At the PET-OMat-S (machine-learned potential) level, Ni2CuSn (space group Ama2) shows an energy of formation of -0.1 eV/atom.
At the PET-MAD-S 1.6+D3(BJ) (machine-learned potential) level, CaCd2As2 (space group P-3m1) shows an energy of formation of -0.8 eV/atom.
According to LAK, Sr3P4 (space group Fdd2) (remark: doubtful: it includes the strain energy of another functional's geometry) has an energy of formation of -1.1 eV/atom.
At the MACE-MPA-0 (machine-learned potential) level, S phase (MgCuAl2) shows an energy of formation of -0.2 eV/atom. In experiments on it, the formation enthalpy is -63.3 kJ/mol.